TlZnSbBr6 in P312 by PET-OMAD-S (machine-learned potential) -> mean atomic volume 33.3 Å^3/atom
bismuth niobate in Cmc21, orthorhombic by DFT (PBEsol) -> mean atomic volume 13.7 Å^3/atom; vs expt.: BiNbO4 (P-1): volume = 13.55 Å³/atom (diffraction)
Ta-Mo-Al-Co compound Ta2MoAl7Co in Cm, monoclinic by vdW-DF2 -> mean atomic volume 15.9 Å^3/atom
Ta-Cu compound TaCu in P4/nmm, tetragonal by DFT-LDA -> mean atomic volume 14.1 Å^3/atom
La-Pt-Al compound LaPt2Al2 in P4/nmm, tetragonal by DFT (PBEsol) -> mean atomic volume 19.1 Å^3/atom
yttrium tungsten oxide Y6WO12 in R-3, rhombohedral, +2% uniaxial strain along [0001] by DFT (PBEsol) -> mean atomic volume 13.4 Å^3/atom; vs expt.: unstrained Y6WO12 (R-3): volume = 13.45 Å³/atom (diffraction)
indium gallium nitride In2GaN3 in P-4m2, tetragonal by DFT (PBEsol) -> mean atomic volume 14.0 Å^3/atom
Fe2CoNi in I4/mmm by EAM (force field) -> mean atomic volume 11.4 Å^3/atom